PBEsol run on tetragonal ScZnGa5 [P4/mmm] finished: average DOS within approximately ±0.2 eV of the Fermi level = 0.331 states/eV per atom
r²SCAN run on antiperovskite Ti3InC [Pm-3m] finished: bulk modulus K = 156 GPa
HSE06 run on rock-salt AlN finished: computed minimum direct band gap = 7.311 eV [measured: AlN (F-43m): smallest direct gap = 5.93 eV (film, spectroscopic ellipsometry)]
MACE-MPA-0 (machine-learned potential) run on cubic LiHfPtTl [F-43m] finished: bulk modulus K = 149 GPa
LDA run on PbZn3Se3Te [Pmm2] finished: V/N = 26.5 Å³ per atom
PBEsol run on Al2B2AsP3 [Pm] (remark: doubtful) finished: ε_∞ (isotropic average) = 10.50, directionally averaged long-wavelength refractive index = 3.240
r²SCAN run on orthorhombic WRu2Ag [Ama2] finished: D_calc = 13.94 g/cc, avg. NN distance r_NN = 2.674 Å, a-axis lattice constant = 4.443 Å, unit-cell parameter b = 9.687 Å, length of lattice vector c = 5.468 Å, average Ag-site bond length (12 nearest neighbors) = 2.760 Å
MEAM (force field) run on rock-salt NbC (remark: without LO-TO splitting) finished: highest-frequency Γ mode without LO–TO splitting = 530 cm^-1 [measured: zone-centre TO phonon = 17 THz, or 567 cm⁻¹ (zone-centre optical mode, TO and LO not distinguished)]